DFT results

We ran HSE06 on CdSc2SnO6 (R3, rhombohedral) and found that its calculated E_gap is 4.26 eV.
When C5H3I2N (Fmm2) (at 3 GPa) is calculated with LDA, the calculated Eg^dir is 2.927 eV.
When Hg3Ni4Si (P4/mmm, tetragonal) (at 9 GPa) is calculated with GAM, the volume per atom is 13.8 Å³/atom.
When C4H11NO2S (Pmn2_1, orthorhombic) is calculated with SevenNet-0+D3(BJ) (machine-learned potential), the volume per atom is 8.3 Å³/atom. Experimentally, it has a volume of 8.89 Å³/atom (100 K, diffraction).